DFT results

Within DFT-HSE06, CuAl3P2S2 (P-4m2) is found to have a density of 2.866 g/cm³, a mean distance to the nearest neighbour of 2.323 Å, a lattice constant a of 3.809 Å, a lattice constant c of 10.80 Å and a mean distance from the S site to its 4 nearest neighbours of 2.316 Å.
Within PET-OMat-S (machine-learned potential), Mg4SSe2Te (I-42m, No. 121) is found to have an elastic constant C44 of 21.37 GPa, a Poisson's ratio (Hill average) of 0.351, a longitudinal speed of sound in a polycrystal of 4.590 km/s, a transverse speed of sound in a polycrystal of 2.200 km/s and an elastic Debye temperature of 243.7 K.
Within rVV10, SnPbSeTe (R3m) is found to have a formation energy of -0.4 eV per atom.
Y2Si2O7 (Fd-3m, No. 227) (-1% uniaxial strain along [110]) was studied in PET-MAD-S 1.6 (machine-learned potential), where its volume equals 10 Å³ per atom. Measurements on unstrained Y2Si2O7 (C2/m) find a volume of 12.91 Å³/atom (100 K, diffraction).
Within DFT-r2SCAN, Ta4B3P (R-3m, No. 166) is found to have a density of 12.49 g/cm³, a mean distance to the nearest neighbour of 2.304 Å, a lattice constant a of 3.326 Å, a lattice constant c of 32.78 Å and a mean distance from the B site to its 6 nearest neighbours of 2.292 Å.
Within PET-OMAD-S (machine-learned potential), La3Ga5SnO14 (P321) (-1% biaxial strain in the (0001) plane) is found to have an energy relative to the unstrained cell of 1.645 meV/atom and a mean in-plane stress, positive in tension of -1.958 GPa.
MoZrV2Se8 (P2/m, No. 10) (at 1 GPa) was studied in r2SCAN+D3(BJ), where its lattice constant a equals 6.032 Å, its lattice constant b equals 3.482 Å, its lattice constant c equals 11.98 Å, its density equals 6.078 g/cm³, its mean distance to the nearest neighbour equals 2.542 Å and its mean distance from the Mo site to its 6 nearest neighbours equals 2.572 Å.
V4O5 (I4/m, No. 87) (on the lattice of Ti4O5) was studied in DFT-PBEsol, where its magnetic moment equals 0.5 μB per atom.
cubic pyrochlore Ca2Ta2O7 (+0.5% uniaxial strain along [110]) was studied in DFT-HSE06, where its calculated smallest direct gap equals 3.761 eV, its energy relative to the unstrained cell equals 0.221 meV/atom and its uniaxial stress, positive in tension equals 1.338 GPa.
RbF (R3m, No. 160) was studied in HSE06+BSE, where its binding energy of the lowest direct exciton equals 1.402 eV, its energy of the lowest bright exciton equals 6.018 eV and its refractive index at 589 nm with excitons equals 1.510. In experiments on RbF (Fm-3m), the exciton binding energy is 0.8 eV (tightly bound (Frenkel) exciton) and the refractive index is 1.396 (at 589 nm, 298 K).
YScInN3 (Imm2, No. 44) (+1.5% uniaxial strain along [001]) was studied in MS2, where its electron effective mass equals 0.40 electron masses.
LiHfIrGe (F-43m, No. 216) was studied in WC, where its lowest optical phonon at the zone centre (negative if imaginary) equals 163.0 cm⁻¹.
Within BEEF-vdW, Sc4ZrS (C2/c, No. 15) is found to have a density of states within about 0.4 eV of the Fermi level of 1.083 states/eV per atom.
Within SevenNet-0 (machine-learned potential), LaPd4Zn (P-6m2, No. 187) is found to have a volume of 19 Å³ per atom.
Within MACE-MPA-0 (machine-learned potential), IrMn (P4/mmm, No. 123) is found to have a bulk modulus of 169 GPa.
FeCo3B4 (Pm, No. 6) was studied in DFT (LDA) (remark: doubtful: it includes the strain energy of another functional's geometry), where its formation energy equals -0.5 eV per atom.
Ag6AsPO8 (R3) (-1.5% biaxial strain in the (10-10) plane) was studied in DFT-PBEsol, where its volume equals 14 Å³ per atom.
In3AlN2Sb2 (Pmm2, No. 25) was studied in DFT-HSE06, where its density of states within about 0.2 eV of the Fermi level equals 0.211 states/eV per atom.
Within EAM (force field), Fe7Co2Al3 (C2/m, No. 12) is found to have a lowest optical phonon at the zone centre (negative if imaginary) of 104.9 cm⁻¹.
ZnY2Pd3 (P4/mmm, No. 123) was studied in DFT-r2SCAN, where its volume equals 19 Å³ per atom.
SrIr2Si2 (I4/mmm, No. 139) was studied in PET-OMAD-S (machine-learned potential), where its elastic constant C44 equals 87.59 GPa, its Poisson's ratio (Hill average) equals 0.201, its longitudinal speed of sound in a polycrystal equals 4.789 km/s, its transverse speed of sound in a polycrystal equals 2.928 km/s and its elastic Debye temperature equals 370.9 K.
Within PBE+U, Cs2KVF7 (P4/mbm, No. 127) is found to have a magnetic moment of 0.1 μB per atom.
Fe2MnNi5 (Pmmm, No. 47) was studied in SevenNet-0 (machine-learned potential), where its volume equals 11 Å³ per atom.
In4AlP4Sb (Imm2, No. 44) (+3% biaxial strain in the (001) plane, other dimensions held) was studied in DFT-HSE06, where its calculated smallest direct gap equals 0.730 eV and its median energy of the optical transitions equals 4.306 eV.